First-principles data

HSE06 predicts that an As$_{Sb}$ (q = 0) center (site 1 of 4) in Ga$_{8}$AsSb$_{7}$ (space group Amm2, No. 38) (32-atom cell) has a calculated largest energy gap near the Fermi level of 0.547 eV and a calculated energy of the lowest unoccupied state relative to the highest occupied state of 0.547 eV.
HSE06 predicts that a Se$_{Ta}$ center in double perovskite Sr$_{2}$AlTaO$_{6}$ (space group Fm-3m, No. 225) (1 in 4) has a calculated largest energy gap near the Fermi level of 2.342 eV, a calculated energy of the lowest unoccupied state relative to the highest occupied state of 1.117 eV, a M$_{tot}$ per cell of 1 μB and a largest atomic spin magnetic moment of 0.175 μB.
SG4 predicts that a Sc$_{Ca}$ center in CaZnHf$_{2}$N$_{4}$ (space group Cmcm, No. 63) (1 in 4) has a calculated largest energy gap near the Fermi level of 0.588 eV and a calculated energy of the lowest unoccupied state relative to the highest occupied state of 0.000 eV.
optB86b-vdW predicts that Ag$_{3}$AsS$_{4}$ (space group Pmn2$_{1}$, No. 31) has a calculated largest energy gap near the Fermi level of 0.762 eV and a calculated energy of the lowest unoccupied state relative to the highest occupied state of 0.461 eV.
HSE06 gives Rh substituting for Mg (site 1 of 2) in Mg2SiO4 (space group P-3m1) (1 in 12) (remark: doubtful) a calculated largest energy gap near the Fermi level of 2.375 eV. As measured, undoped Mg2SiO4 (forsterite, Pnma) has a band gap of 7.8 eV.
r2SCAN gives Cd substituting for Bi (site 1 of 2) in GeBi2S2Te2 (space group R3m) (1 in 8) a calculated largest energy gap near the Fermi level of 0.763 eV and a calculated energy of the lowest unoccupied state relative to the highest occupied state of 0.000 eV.
HSE06 gives vanadium substituting for tin in Sr$_{2}$SnO$_{4}$ (space group P4$_{2}$/ncm, No. 138) (1 in 4) (remark: doubtful) a calculated largest energy gap near the Fermi level of 3.050 eV. Measurements on undoped Sr2SnO4 (Cmce) find an optical gap of 4.6 eV (roughly, at an unstated temperature, by optical absorption).
TASK gives BaCuSi$_{2}$P$_{3}$ (space group P2$_{1}$/m, No. 11) a calculated largest energy gap near the Fermi level of 1.052 eV and a calculated energy of the lowest unoccupied state relative to the highest occupied state of 1.052 eV.